DFT results

[PBE] Ga2Al2SnO8 [C2/m, No. 12], +1% uniaxial strain along [001]: maximum first-shell Sn–neighbour separation r_max = 2.094 angstrom, mean transverse strain ε_trans = -0.341 %
[PBE] WC-type zirconium monotelluride, +1.5% biaxial strain in the (0001) plane, other dimensions held (remark: doubtful): electronic density of states near the Fermi level (within about 0.2 eV) = 0.181 states/eV per atom
[PBE] CsCl-type ruthenium monosilicide, +2.4% shear strain between [001] and [110]: E(ε) − E(0) = 1.240 meV atom⁻¹, τ = 1.483 GPa
[PBE] ordered CdS0.5Se0.5 [R-3m, No. 166]: unit-cell parameter a = 3.974 angstrom, c lattice constant = 19.51 angstrom, crystal density = 6.270 g/cc, mean nearest-neighbour distance = 2.795 angstrom, minimum first-shell distance around Se = 2.848 angstrom, maximum first-shell Se–neighbour separation r_max = 2.848 angstrom
[r²SCAN] Ba2Ta2O7 [Imma, No. 74], +2.25% biaxial strain in the (010) plane: maximum first-shell Ta–neighbour separation r_max = 2.065 angstrom, ε⊥ (normal to the (010) plane) = -2.012 %
[PET-OMat-S (machine-learned potential)] Hf4Co7Ge6 [Im-3m, No. 229], +0.75% biaxial strain in the (110) plane: atomic volume = 14.3 A^3/atom
[PET-OMat-S (machine-learned potential)] TaGeSi [I4mm], -1% uniaxial strain along [110]: E(ε) − E(0) = 1.457 meV atom⁻¹, uniaxial tensile stress (negative in compression) = -3.111 GPa
[PBEsol] pyrite-type NiS2 [Pa-3], +2% biaxial strain in the (001) plane: atomic volume = 14.3 A^3/atom [measured: unstrained NiS2 (Pa-3): volume = 15.24 Å³/atom (135 K, diffraction)]
[PBEsol] TiSnSe4, two-dimensional crystal, on the lattice of HfSnSe4: mean nearest-neighbour distance = 2.601 angstrom, z_max − z_min of the atomic positions = 3.061 angstrom, ⟨dNN⟩ (Ti site, 6-fold coordination) = 2.583 angstrom
[PBEsol] L12 AuAg3 [Pm-3m, No. 221]: atomic volume = 16.7 A^3/atom
[CHGNet 0.3.0 (machine-learned potential)] delta-hafnium(III) nitride: isotropic aggregate VP = 4.738 km/s, transverse wave speed cT in a polycrystalline solid = 1.810 km/s, Debye characteristic temperature from elastic data = 269.8 K [measured: Debye temperature = 421 K (B1, calorimetric, computed per mole of metal atoms only, low-temperature specific heat)]
[PBE] SbFeO3 [R3c, No. 161]: largest local magnetic moment (spin contribution) = 3.490 Bohr magnetons
[PBEsol] ordered Ga0.75Al0.25P0.75As0.25 [Cm, No. 8], -3% uniaxial strain along [010]: atomic volume = 20.5 A^3/atom
[PBE] NaCl-type tin(II) selenide: B0 = 49 GPa [measured: SnSe (Pnma): bulk modulus = 31 GPa (isothermal)]
[r²SCAN] RbZn4As3 [P4/mmm, No. 123], +0.75% biaxial strain in the (001) plane: E(ε) − E(0) = 0.787 meV atom⁻¹, average in-plane stress (σxx + σyy)/2 (tensile > 0) = 0.743 GPa
[PBEsol] HfTa3Cr2C6 [C2], spins ferromagnetic: unit-cell parameter a = 5.400 angstrom, lattice constant b = 9.163 angstrom, c lattice constant = 5.400 angstrom, crystal density = 11.83 g/cc, mean nearest-neighbour distance = 2.147 angstrom, interaxial angle β in the conventional cell = 109.5 °